Calculated properties

Mg2InPN4 [Pmn21] | DFT (PBEsol) (remark: doubtful) | hole mass (harmonic mean over directions): 1.592 m_e
Ni2CuAl2 [R3m], neutral Ni-on-Cu antisite, 35-atom cell | r2SCAN+rVV10 | density of states within about 0.4 eV of the Fermi level: 0.547 states/eV per atom
SrTiO3 [P21/m], (010) surface, 7.7 Å film | r2SCAN meta-GGA | ionization potential: 5.55 eV [observed: SrTiO3 (cubic perovskite, Pm-3m): ionisation energy 7.5 eV ((001) face, photoelectron spectroscopy)]
Cs₂VF₄ [I4/mmm], (001) surface plane, 21.9 Å film | PET-OMat-S (machine-learned potential) (remark: not the ground state) | surface energy: 0.07 J/m²